DFT results

perovskite CuSeO3 (Pnma) | DFT-r2SCAN | maximum atomic magnetic moment μ_max 0.66 μ_B | magnetization 0.20 T | energy of the lowest non-ferromagnetic order relative to the ferromagnetic state 5 meV per magnetic atom [expt.: saturation moment per atom = 0.14 μB (powder, magnetometry); CuSeO3 (monoclinic, P21/c): ordered moment = 0.46 μB (for Cu, 1.5 K, neutron diffraction)]
Mn2Al5 (P63/mmc) | DFT-r2SCAN | maximum atomic magnetic moment μ_max 2.51 μ_B | magnetization 0.00 T | Fermi-level spin polarization magnitude 0.00 % | energy of the lowest non-ferromagnetic order relative to the ferromagnetic state -33 meV per magnetic atom
cubic AsBa16O15 (Im-3m, No. 229) | r²SCAN0 | maximum atomic magnetic moment μ_max 0.53 μ_B | magnetization 0.00 T
orthorhombic CoRu2Sc3 (Cmmm, No. 65) | DFT-r2SCAN | maximum atomic magnetic moment μ_max 1.21 μ_B | magnetization 0.00 T | Fermi-level spin polarization magnitude 0.00 % | energy of the lowest non-ferromagnetic order relative to the ferromagnetic state -79 meV per magnetic atom